formula & space group & system & method & remark & calculated direct band gap [eV] & observed \\
\hline
Ga2PSb & P-4m2 & on the lattice of Ga2PAs & PBE0 & - & 1.618 & - \\
BeZn₂Se₃ & I4̄m2 & - & TPSS & - & 2.232 & - \\
BeZnS₂ & P4̄m2 & ε_[100] = -3.6%, uniaxial & PBE & - & 3.020 & - \\
antifluorite Li2Te & Fm-3m & +2.4% uniaxial strain along [111] & GW (G0W0 from PBE) & - & 4.508 & - \\
KO₃Br & R3m & - & PBEsol+D3(BJ) & - & 3.116 & - \\
Ru₄GeSi₃ & R3 & - & HSEsol & - & 0.832 & - \\
wurtzite ZnTe & P63mc & +2.4% uniaxial strain along [0001], other dimensions held & HSE06 & - & 2.112 & ZnTe (P63mc): band gap 2.3 eV (nanostructure, micro-photoluminescence of single nanowires at room temperature) \\
ScGaN₂ & P3m1 & under biaxial strain of -1.5% in the (0001) plane & HSE06 & - & 3.694 & - \\
rock salt sodium fluoride & Fm3̄m & ε_[111] = +2%, uniaxial & HSE06@PBE & - & 8.362 & unstrained NaF (Fm-3m): band gap 11.9 eV \\
1T-tin disulfide & - & under biaxial strain of +1.5% in the (0001) plane & GW (G0W0 from PBE) & doubtful: the cell may not be fully relaxed & 2.198 & unstrained SnS2 (CdI2 type, P-3m1): smallest direct gap 2.88 eV (single crystal, forbidden direct transitions, optical absorption) \\
zinc blende SiGe & - & under biaxial strain of -1.6% in the (001) plane & GFN1-xTB (tight binding) & - & 1.829 & - \\
β-CdH₂O₂ & - & - & PBEsol+D3(BJ) & - & 1.977 & - \\
NaInO₂ (sodium indate) & R3̄m & - & PBE0@PBE & - & 4.311 & band gap 3.9 eV (powder) \\
CdZn₂SSe₂ & I4̄m2 & - & mBJ & - & 2.564 & - \\
GaAl2P3 & I-4m2 & - & LDA (VWN) & - & 1.704 & - \\
NaYSe2 & R-3m & -1.6% biaxial strain in the (0001) plane & HSE06@PBE & - & 3.646 & - \\
Ga₂Al₂P₃As & P3m1 & at the lattice parameters of In₂Al₂P₃As & LDA & - & 0.969 & - \\
antifluorite lithium selenide & Fm3̄m & ε_[111] = -2%, uniaxial & GW (G0W0 from PBE) & - & 5.063 & - \\
NaTlO₂ & R3̄m & ε_biax = -3% in the (0001) plane, all other strains zero & PBEsol & - & 0.875 & - \\
ZnSe (zinc selenide) & - & ε_biax = +3% in the (110) plane, all other strains zero & WC & - & 0.881 & unstrained ZnSe (F-43m): band gap 2.8 eV (bulk) \\
BeZn2S2Se & P3m1 & -1.5% biaxial strain in the (0001) plane & PBEsol & - & 1.886 & - \\
AlAs (aluminum arsenide) & - & uniaxially strained by -3% along [111], zero transverse strain & LDA & - & 2.123 & unstrained AlAs (zincblende, F-43m): smallest direct gap 2.95 eV (300 K) \\
KTaO₃ (potassium tantalate) & Pm3̄m & at 2 GPa & GW (G0W0 from PBE) & - & 3.992 & KTaO3 (Pm-3m) at ambient pressure: smallest direct gap 4.35 eV (single crystal, spectroscopic ellipsometry) \\
NaMgAs & P4/nmm & -2% biaxial strain in the (001) plane & GW (G0W0 from PBE) & - & 1.954 & - \\